- monoclinic Al3Mn2Si2 (010) surface (space group Cm), t_film = 4.5 Å: PBEsol (remark: doubtful) calculated VBM–CBM gap 0.0 eV
- monoclinic Al2Hg2MgCa (space group C2/m): MS0 calculated VBM–CBM gap 0.0 eV
- hexagonal AlHf2B6 (10-10) surface (space group P6/mmm), t_film = 9.2 Å: HSE06 calculated VBM–CBM gap 0.0 eV
- AgAl (space group C2/m): r²SCAN-L calculated VBM–CBM gap 0.0 eV
- tetragonal Zn2Ca3Sr (110) surface (space group P4mm), t_film = 5.3 Å: HISS calculated VBM–CBM gap 0.0 eV
- GaAl3N3Sb (space group P3m1), sheet, 2 layers: rVV10 calculated VBM–CBM gap 0.0 eV
- MnPd4Cu4 (space group I4/mmm): HSE06 calculated VBM–CBM gap 0.0 eV
- monoclinic FeSbSe (space group P21/c): r2SCAN calculated VBM–CBM gap 0.7 eV
- orthorhombic ZnCd2Se3 (010) surface (space group Imm2), t_film = 18.9 Å: HSE12 calculated VBM–CBM gap 2.2 eV [expt.: bulk ZnCd2Se3 (alloy, P63mc): band gap = 1.99 eV (295 K, photoluminescence)]
- tetragonal Cu2Ce2Mg (100) surface (space group P4/mbm), t_film = 3.9 Å: HSE06 calculated VBM–CBM gap 0.0 eV
- orthorhombic NaK2I3 (100) surface (space group Immm), t_film = 4.8 Å: PBEsol calculated VBM–CBM gap 4.0 eV
- hexagonal neptunium tribromide (0001) surface (space group P63/m), t_film = 6.5 Å: HSE06 calculated VBM–CBM gap 3.0 eV